Computed values

compound & symmetry & case & functional & remark & result & experimental value \\
\hline
3C-carborundum & - & (111) plane strained biaxially by -1% & RPBE & - & calculated electronic band gap 1.32 eV & unstrained SiC (β, sphalerite, F-43m): band gap 2.3 eV (298 K) \\
Pt4GeSi3 & R3m & - & DFT (r2SCAN) & - & density of states within about 0.2 eV of the Fermi energy 0.179 states/eV per atom & - \\
ordered W0.5Mo0.5Te2 & No. 187 & (0001) plane strained biaxially by +4.5% & rev-vdW-DF2 & doubtful: the gap is so narrow that the bands may be inverted & m_e* 0.69 mₑ & - \\
Sr2ZrSnO6 & No. 87 & (110) plane strained biaxially by +1% & DFT (PBEsol) & doubtful & harmonic mean of the directional hole effective masses 2.181 mₑ & - \\
Lu4Fe3C6 & R-3m & - & DFT (PBE) & - & net magnetic moment μ 0.51 μ_B/atom & - \\
rock-salt zirconium mononitride & - & +3% (001) biaxial strain, out-of-plane dimension fixed & DFT (PBEsol) & - & density of states within about 0.2 eV of the Fermi energy 0.348 states/eV per atom; Fermi velocity averaged over the Fermi surface 9.689 10⁵ m/s; strain energy per atom 41.04 meV per atom; mean in-plane stress σ_∥ (positive = tensile) 17.21 GPa & - \\
Cs2YAgCl6 & No. 123 & P4/mmm configuration, 33% heteroatomic pairs & HSE06@PBE & - & calculated electronic band gap 2.05 eV & - \\
Ba2SnTiO6 & No. 25 & - & LAK & - & E_f -3.00 eV atom⁻¹ & - \\
Sr4P3 & I-43d & - & PET-OMat-S (machine-learned potential) & - & volume per atom 28.7 Å3/atom & - \\
YCuOS & Pmm2 & +2.4% biaxial strain in the (001) plane & DFT (PBE) & - & strain energy per atom 11.10 meV per atom; mean in-plane stress σ_∥ (positive = tensile) 4.361 GPa & - \\
ThCo2Sn2 & No. 129 & AFM, alternating (110) planes & DFT (PBEsol) & - & volume per atom 19.0 Å3/atom & - \\
ordered Ge0.5Si0.5O2 & No. 65 & -2% strain applied along the [100] axis & DFT (PBEsol) & - & unit-cell parameter a 5.941 Å; cell parameter along the b axis 6.118 Å; cell length c 2.806 Å; theoretical density 5.364 g/cm^3; average nearest-neighbor distance ⟨d_NN⟩ 1.792 Å; shortest Si–X distance (X in the first shell) 1.761 Å & - \\
wurtzite indium(III) antimonide & - & (10-10) plane strained biaxially by +1% & PET-MAD-S 1.6 (machine-learned potential) & - & lowest optical-branch frequency at the BZ center (negative for an imaginary mode) 34.64 cm-1 & - \\
ordered W0.5Mo0.5S2 & - & 2D sheet, uniaxial ΔL/L_0 = +2% along the in-plane direction orthogonal to a shortest lattice vector & hybrid DFT (HSE06) & - & calculated electronic band gap 2.26 eV & - \\
Pb2Ti2P3F3 & Pmmm & - & SevenNet-0 (machine-learned potential) & - & volume per atom 17.6 Å3/atom & - \\
ordered PbZr0.5Ti0.5O3 & No. 38 & - & WC & - & calculated E_g (direct) 2.183 eV & - \\
Ru5Ni & P-6m2 & - & PET-OMat-S (machine-learned potential) & - & E_f 0.05 eV atom⁻¹ & - \\
Pb2ZrNbO6 & No. 225 & (001) plane strained biaxially by +2.4% & PET-MAD-S 1.6 (machine-learned potential) & - & volume per atom 14.3 Å3/atom & - \\
Mg3FeTe4 & No. 115 & - & PET-OMat-S (machine-learned potential) & - & Voigt–Reuss–Hill shear modulus 13.31 GPa; Young's modulus E in the Hill approximation 35.70 GPa; Γ-point frequency of the computational cell's topmost phonon branch 281.4 cm-1; Poisson's ratio (Voigt–Reuss–Hill average) 0.341; polycrystalline P-wave velocity 3.708 km s⁻¹; S-wave velocity of the polycrystalline material 1.823 km s⁻¹ & - \\
Sn3V2O8 & - & 2D sheet, +1.2% in-plane biaxial strain & DFT (PBE) & - & E_vac − E_CBM 3.50 eV & - \\
GeSi5 & I-4m2 & -0.5% biaxial strain in the (110) plane & DFT (PBEsol) & without LO-TO splitting & top zone-centre optical mode 499 cm-1 & - \\
orthorhombic molybdenum monoboride & - & - & DFT (PBE) & - & theoretical density 8.548 g/cm^3; average nearest-neighbor distance ⟨d_NN⟩ 2.084 Å; unit-cell parameter a 3.156 Å; cell parameter along the b axis 8.520 Å; cell length c 3.085 Å; Mo-site bond length averaged over the 7 nearest neighbours 2.358 Å & density 8.5 g/cm³ (β, orthorhombic), a = 3.142, b = 8.496, c = 3.072 Å (on the paper's own axes) \\
Ta3VS10 & Pmm2 & - & DFT (PBE) & - & volume per atom 22.1 Å3/atom & - \\
ordered Mg0.5Cd0.25Zn0.25Se & No. 8 & - & r²SCANh & - & calculated electronic band gap 2.63 eV & - \\